Computed values

## matlockite-type BiOBr
DFT (r2SCAN) results
average volume per atom: 21.9 Å³/atom
lab value: volume = 20.64 Å³/atom (diffraction)

## BeAg₂GeS₄ in I-42m, No. 121
DFT (r2SCAN) results
average volume per atom: 19.7 Å³/atom

## Heusler FeCo2Ge in Fm-3m, +1.2% uniaxial strain along [110]
MS-PBEl results
average volume per atom: 11.7 Å³/atom

## ordered La$_2$Se$_{0.75}$S$_{2.25}$ in Pm
N12 results
average volume per atom: 24.9 Å³/atom

## BaCuBSe$_3$ in C2/m
hybrid DFT (HSE06) results
average volume per atom: 25.5 Å³/atom

## ZrSn$_2$ in Fddd
DFT (LDA) results
average volume per atom: 21.6 Å³/atom

## ZrMg$_2$Ga in I4/mmm
r2SCAN+D3(BJ)-ATM results
average volume per atom: 20.2 Å³/atom

## BiAsTe in C2/m, at 1 GPa
HSE06+D3(BJ) results
average volume per atom: 28.7 Å³/atom

## MgHg$_2$S$_3$ in Cmc2$_1$
PET-OMAD-S (machine-learned potential) results
average volume per atom: 24.3 Å³/atom

## SrCaAg$_2$Cu$_2$Si$_4$ in C222
hybrid DFT (HSE06) results
average volume per atom: 18.4 Å³/atom

## Ca$_3$SeSiC$_2$ in Cmmm
DFT (PBEsol) results
average volume per atom: 24.6 Å³/atom

## Cu3AuN in Pm-3m
DFT (PBEsol) results
average volume per atom: 11.7 Å³/atom

## ordered GaP$_{0.875}$As$_{0.125}$ in F$\bar{4}$3m
r2SCAN+D4 results
average volume per atom: 20.3 Å³/atom

## Cd4HgSe5 in R3m, at 2 GPa
DFT (LDA) results
average volume per atom: 26.8 Å³/atom

## IrSi$_2$ in Pnnm
TM results
average volume per atom: 15.2 Å³/atom

## Hg$_3$SSe$_2$ in P3m1, at 4 GPa
r2SCAN+D4 results
average volume per atom: 26.3 Å³/atom